Simulation summary

| formula | symmetry | case | theory | remark | result | measured |
|---|---|---|---|---|---|---|
| TaPtS₂Se₂ | P3m1, #156 | - | hybrid DFT (HSE06) | - | DOS within ~0.4 eV of E_F 0.237 states/eV per atom | - |
| D022 MoNi3 | I4/mmm | - | DFT (r2SCAN) | - | volume 12 Å³/atom | MoNi3 (Pmmn): volume 11.90 Å³/atom (diffraction) |
| scheelite-type CaMoO4 | I41/a | Se substituting for O, 1 in 16 | DFT (r2SCAN) | - | substitutional energy 4.6 eV | - |
| PtNiAl₃ | P2₁/m, #11 | - | DFT (PBEsol) | - | volume 15 Å³/atom | - |
| Zr2Ti2NbN5 | R3m | neutral Nb-on-Ti antisite (site 2 of 2), 40-atom cell, from the pure elements | r2SCAN+SOC | doubtful: the cells may differ in a second way, such as a distortion that only some of them made, so their differences needn't come from the stated change | formation energy E_f 1.3 eV | - |
| Co₆Ni₃Cu | Amm2, #38 | neutral Ni monovacancy (V(Ni)) (next to 8 Co, 2 Cu and 2 Ni), 30-atom simulation cell | HISS | doubtful: the cells may be in different spin or electronic states, so their differences needn't come from the stated change | DOS within ~0.4 eV of E_F 0.225 states/eV per atom; spin polarisation near the Fermi level -11.06 %; net spin magnetic moment per cell 42.55 μB; highest spin magnetic moment among all atomic sites 2.231 μB | - |
| In6AlP6As | R3m | neutral Li interstitial, 42-atom cell | DFT (r2SCAN) | - | maximum change in position of a host atom 0.100 angstrom | - |
| Ti₃Au₅ | P4/mmm, #123 | (110) slab, 4.8 Å slab | hybrid DFT (HSE06) | - | DOS within ~0.2 eV of E_F 0.426 states/eV per atom; spin polarisation near the Fermi level -13.12 %; highest spin magnetic moment among all atomic sites 1.309 μB | - |
| Mg2Hg2ZnCd3S8 | Pm | - | DFT (r2SCAN) | - | average electron effective mass 0.16 m₀ | - |
| Hf₄TaSe₅Te₅ | P3m1, #156 | neutral F at an interstitial site (Fᵢ), 45-atom simulation cell | rVV10 | doubtful: the cells may differ in a second way, such as a distortion that only some of them made, so their differences needn't come from the stated change | DOS within ~0.4 eV of E_F 0.298 states/eV per atom | - |
| Nb₃MoAl₂C₂ | P3m1, #156 | (11-20) slab, 6.1 Å slab | DFT (PBEsol) | - | DOS within ~0.2 eV of E_F 0.747 states/eV per atom | - |
| InGa₂As₂Sb | Cm, #8 | - | r2SCAN+D3(BJ)-ATM | - | calculated largest E_g near the Fermi energy 0.346 eV; calculated occupied-unoccupied gap 0.346 eV | - |
| BaLaTi₂O₅ | P4/mmm, #123 | Hf-on-Ba substitution (Hf(Ba)), site fraction 1/4 | DFT (r2SCAN) | - | lattice parameter along the a axis 3.944 angstrom; lattice constant c 7.713 angstrom; mean dopant-site bond length (CN = 12) 2.600 angstrom; per-atom volume change ΔV/V_0 -1.299 % | - |
| VTc | Pm-3m | (110) surface, 6.3 Å film | DFT (r2SCAN) | - | work function Φ 4.8 eV | - |
| PuSe | Pm-3m | neutral Pu vacancy, 32-atom cell, Se-rich | DFT (PBEsol) | - | formation energy E_f -1.8 eV | - |
| TiMn₂S₆ | - | neutral S monovacancy (V(S)) (next to 3 Mn) in a sheet, 27-atom cell, μ_i = μ_i(pure element) | DFT (PBEsol) | - | formation energy E_f 1.5 eV | - |
| HgGa₂Se₂ | - | (010) thin film, film thickness ca. 9 Å, Miller–Bravais indices {11-20} in the underlying hexagonal lattice | hybrid DFT (HSE06) | - | IP 5.2 eV | - |
| 1T-tin(IV) selenide | - | Mg-on-Sn substitution (Mg(Sn)), site fraction 1/9 | r2SCAN+rVV10 | - | lattice parameter along the a axis 3.868 angstrom; lattice constant c 5.836 angstrom; mean dopant-site bond length (CN = 6) 2.720 angstrom; per-atom volume change ΔV/V_0 -4.497 % | - |
| Eu₂PBr | R-3m, #166 | (10-10) slab, 6.1 Å slab | DFT (PBEsol) | - | work function Φ 3.0 eV | - |
| Mo₃Si₄ | I4/mmm, #139 | neutral Mo monovacancy (V(Mo)) (10-fold site), 35-atom simulation cell | DFT (r2SCAN) | - | average outward displacement of the defect's nearest neighbors -0.044 angstrom; maximum change in position of a host atom 0.072 angstrom | - |
| Zn₇S₄Se₃ | Cm, #8 | - | OFR2 | - | calculated largest E_g near the Fermi energy 1.760 eV; calculated occupied-unoccupied gap 1.760 eV | - |
| K2NiF4-type C2S | I4/mmm, #139 | W-on-Si substitution (W(Si)), site fraction 1/5 | DFT (r2SCAN) | - | net spin magnetic moment per cell 2 μB | - |
| BaIrNiCu | R3m, #160 | (11-20) slab, 6.3 Å slab | HISS | doubtful: it includes the strain energy of another functional's geometry | surface formation energy 1.3 J/m2 | - |
| HfIr₅Al₄ | P4/mmm, #123 | - | DFT (r2SCAN) | - | lattice parameter along the a axis 2.974 angstrom; lattice constant c 16.00 angstrom; theoretical density 14.64 g/cm³; mean nearest-neighbour distance 2.605 angstrom; minimum interatomic distance 2.574 angstrom | - |